Simulation summary

compound, space group, system, functional, remark, volume per atom [Å^3/atom], observed
InN, F-43m, -, optB88-vdW, -, 16.5, InN (P63mc): volume 15.39 Å³/atom (diffraction)
HgZn4S5, R3m, -, DFT (PBEsol), -, 20.4, -
tetragonal In₂EuSi₂, #99, uniaxial [001] strain of +2.4%, PET-OMat-S (machine-learned potential), -, 29.6, -
cubic LaAlO3, Pm-3m, -1% uniaxial strain along [110], DFT (PBEsol), -, 10.7, unstrained LaAlO3 (Pm-3m): volume 11.11 Å³/atom (diffraction)
monoclinic SnZrPb₂Se₆, #8, -, r2SCAN meta-GGA, -, 33.9, -
tetragonal Pb₅AgLa, #123, biaxially strained by +1.5% in the (001) plane, DFT (PBEsol), -, 28.9, -
tetragonal Ca₂Rb₃Cl₇, #139, biaxially strained by -2% in the (110) plane, DFT (PBEsol), -, 30.8, -
monoclinic Ir₂Co₃Si₁₀, #12, -, r2SCAN meta-GGA, -, 13.6, -
tetragonal PbSi₄, #119, -, MACE-MPA-0 (machine-learned potential), -, 24.0, -
tetragonal lead hafnate (PbHfO₃), #87, -, DFT (PBE), -, 17.6, "PbHfO3 (Pbam): volume 14.10 Å³/atom (100 K, diffraction)"
monoclinic SnSiO₄, #14, biaxially strained by +2.4% in the (001) plane, rigid-ion Morse (force field), -, 10.3, -
trigonal Al₂Ti₄CN, #164, -, DFT-LDA, -, 12.9, -
hexagonal niobium ditelluride (NbTe₂), #194, -, PBE+D3(BJ), -, 25.6, NbTe2 (C2/m): volume 26.20 Å³/atom (diffraction)
trigonal lithium hexafluoromanganate(IV) (Li₂MnF₆), #164, biaxially strained by -1% in the (0001) plane, DFT (PBEsol), -, 10.0, unstrained Li2MnF6 (P-3m1): volume 10.44 Å³/atom (diffraction)
orthorhombic NiCoGeSi, #25, uniaxial [001] strain of +0.8%, DFT (PBE), doubtful: it relaxed to a cell whose proportions differ from the given one's by over 8%, 12.4, -
CoNiTe2, P-3m1, at 20 GPa, DFT (PBE), -, 15.8, -
tetragonal InSc₂N₃, #139, biaxially strained by -1.5% in the (001) plane, DFT (PBE), -, 11.9, -
orthorhombic NbCuCs₂Se₄, #70, -, PET-OMat-S (machine-learned potential), -, 35.5, "volume 33.39 Å³/atom (293 K, diffraction)"
HgI, Pm-3m, -, DFT-LDA, -, 26.9, "HgI (I4/mmm): volume 34.92 Å³/atom (150 K, diffraction)"
tetragonal hafnium disilicide (HfSi₂), #139, -, SCAN, -, 15.7, HfSi2 (Cmcm): volume 16.23 Å³/atom (diffraction)
Ca2HgSb, Fm-3m, -, DFT (PBEsol), -, 26.9, -
cubic SrTiO3, Pm-3m, -2.4% uniaxial strain along [111], SevenNet-0 (machine-learned potential), -, 12.1, unstrained SrTiO3 (Pm-3m): volume 11.91 Å³/atom (diffraction)
GeSnO4, P21, -, DFT (PBE), -, 17.2, -
rhombohedral ZrCoO₃, #161, -, PBE+U, "doubtful: the run may have ended in a false, metastable or unconverged electronic or spin state", 11.7, -